Q: What does SOGGA11 give for Ti2WS2Se4 [P3m1, No. 156]?
A: The theoretical band gap is 0.00 eV.

Q: What does GGA-PBEsol give for Cs5AuO2Se [P4/mmm] (remark: doubtful)?
A: The direction-averaged hole mass mh (harmonic mean) is 1.656 m_0.

Task: estimate the PET-OMat-S (machine-learned potential) result for V5CuFe4 intermetallic [P4/mmm, No. 123] (remark: doubtful: it relaxed to a cell whose proportions differ from the given one's by over 8%).
Answer: atomic volume 12.1 A^3/atom

Task: estimate the GGA-PBEsol result for Fe2Sn intermetallic [P-3m1, No. 164] (spins ferromagnetic).
Answer: atomic volume 13.7 A^3/atom
In experiments on Fe2Sn (P63/mmc), the volume is 13.45 Å³/atom (diffraction).

Q: What does r²SCAN give for Sc3Ga2Al3P8 (scandium gallium aluminum phosphide) [Cmm2, No. 35]?
A: The direction-averaged hole mass mh (harmonic mean) is 1.416 m_0.

Q: What does DFT-LDA give for YScSe (yttrium scandium selenide) [P4/nmm, No. 129] (+0.8% biaxial strain in the (001) plane)?
A: The theoretical band gap is 0.00 eV.

Q: What does r²SCAN give for LaPdAuSn2 intermetallic [P4/nmm, No. 129] (-0.75% uniaxial strain along [110])?
A: The unit-cell parameter a is 4.650 Å, the c-axis lattice parameter is 10.84 Å, the ρ is 9.631 g/cm³, the mean nearest-neighbour distance is 2.818 Å, the shortest Pd–neighbor distance in the first coordination shell is 2.589 Å and the longest Pd–neighbour distance in the first coordination sphere is 2.675 Å.

Q: What does GGA-PBEsol give for La2Pt5Si2 (lanthanum platinum silicide) [P4/mmm, No. 123] (on the lattice of Y2Pt5Si2)?
A: The mean nearest-neighbour distance is 2.574 Å and the average distance from the La site to its first coordination shell is 3.047 Å.

Q: What does DFT-LDA give for Ti2VRuN4 (titanium vanadium ruthenium nitride) [P-6m2, No. 187] (on the lattice of Ti2ZrRuN4)?
A: The electronic density of states near the Fermi level (within about 0.2 eV) is 0.523 states/eV per atom.

Task: estimate the PBE+U result for CsRb2Co3F9 [C2].
Answer: E_form -2.63 eV/atom

Q: What does r²SCAN give for AmO2 [Fm-3m] (+2.25% biaxial strain in the (001) plane, other dimensions held) (remark: without LO-TO splitting)?
A: The ω_max(Γ) is 434 1/cm.

Q: What does rVV10 give for TiVHf2S8 (titanium vanadium hafnium sulfide) [P-3m1, No. 164]?
A: The VRH shear modulus G is 25.61 GPa, the VRH Young's modulus is 63.60 GPa, the single-crystal elastic constant C11 is 132.0 GPa, the single-crystal elastic constant C12 is 32.63 GPa, the single-crystal elastic constant C13 is 13.45 GPa and the single-crystal elastic constant C33 is 44.15 GPa.

Task: estimate the PET-OMat-S (machine-learned potential) result for MnFeCo3Ni3 intermetallic [P4mm, No. 99].
Answer: incompressibility 150 GPa

Q: What does GGA-PBEsol give for Sr2PtLi [R3m] (remark: doubtful)?
A: The average vF is 4.083 10⁵ m/s.

Task: estimate the r²SCAN result for Ca2Cu6P5 (calcium copper phosphide) [I4/mmm, No. 139] (-0.8% biaxial strain in the (001) plane).
Answer: perpendicular strain ε⊥ along the (001) normal 0.695 %

Task: estimate the GGA-PBEsol result for CmCl3 [P63/m, No. 176] (+2.4% shear strain between [11-20] and [1-100]).
Answer: theoretical band gap 2.53 eV

Q: What does HSE give for CdS [R3m] (at 3 GPa)?
A: The theoretical minimum vertical band gap is 2.266 eV and the direction-averaged hole mass mh (harmonic mean) is 0.398 m_0.
Measurements on CdS (P63mc) at ambient pressure find a band gap of 2.4 eV (bulk). Measurements on CdS (wurtzite, zincblende) at ambient pressure find a hole mass of 0.8 m_e (300 K).

Q: What does DFT-LDA give for K2MgZrSe3S [P1, No. 1]?
A: The theoretical band gap is 0.80 eV.

Task: estimate the HISS result for double perovskite Sr2TiMoO6 [Fm-3m, No. 225].
Answer: atomic volume 11.9 A^3/atom

Q: What does GGA-PBEsol give for Zr4N3 (zirconium nitride) [R-3m, No. 166]?
A: The E_form is -1.72 eV/atom.

Task: estimate the GGA-PBEsol result for Pt2NiAl3 [P-4m2] (at 4 GPa).
Answer: electronic density of states near the Fermi level (within about 0.2 eV) 0.489 states/eV per atom

Q: What does HSE give for Sc5BiSe4 (scandium bismuth selenide) [Immm, No. 71] (+0.5% biaxial strain in the (001) plane)?
A: The theoretical band gap is 0.00 eV.

Q: What does HSE give for a nanosheet of ZrS2 (zirconium sulfide)?
A: The conduction band minimum below the vacuum level is 4.98 eV.

Task: estimate the GGA-PBEsol result for Co4P4Se3S [R3] (on the lattice of Rh4P4Se3S).
Answer: conduction-band effective mass 0.69 m_0

Q: What does SevenNet-l3i5 (machine-learned potential) give for SrIrIn intermetallic [Pnma, No. 62]?
A: The incompressibility is 69 GPa.

Q: What does SevenNet-l3i5 (machine-learned potential) give for KLuFeCl6 (potassium lutetium iron chloride) [P312, No. 149]?
A: The incompressibility is 19 GPa.

Q: What does PET-OMAD-S (machine-learned potential) give for HgSnBi2 [Fm-3m]?
A: The E_form is 0.06 eV/atom.

Q: What does HSE give for CoRh3Sb4S4 [R3, No. 146] (on the lattice of CoRh3As4S4)?
A: The theoretical minimum vertical band gap is 1.828 eV and the direction-averaged hole mass mh (harmonic mean) is 0.327 m_0.

Q: What does rigid-ion Morse (force field) give for SnSiO4 [Cmmm, No. 65]?
A: The VRH shear modulus G is 118.3 GPa, the VRH Young's modulus is 308.1 GPa, the Poisson's ratio νH in the Hill approximation is 0.302, the aggregate compressional wave velocity VP is 8.488 km/s, the shear sound speed (polycrystalline) is 4.521 km/s and the elastic Debye temperature θD is 696.2 K.

Task: estimate the PET-OMat-S (machine-learned potential) result for HgAlSbS [R3m].
Answer: atomic volume 28.7 A^3/atom

Task: estimate the PET-OMat-S (machine-learned potential) result for Ag3TaSeTe3 [R3m, No. 160].
Answer: VRH shear modulus G 15.50 GPa, VRH Young's modulus 41.53 GPa, single-crystal elastic constant C11 54.57 GPa, single-crystal elastic constant C12 23.68 GPa, single-crystal elastic constant C13 33.86 GPa and single-crystal elastic constant C33 134.6 GPa

Task: estimate the HISS result for La3Cu2Sn4 intermetallic [C2/m, No. 12] (+2% biaxial strain in the (100) plane).
Answer: electronic density of states near the Fermi level (within about 0.2 eV) 0.298 states/eV per atom, strain energy per atom 10.35 meV/atom and mean in-plane normal stress in the tension-positive convention 2.993 GPa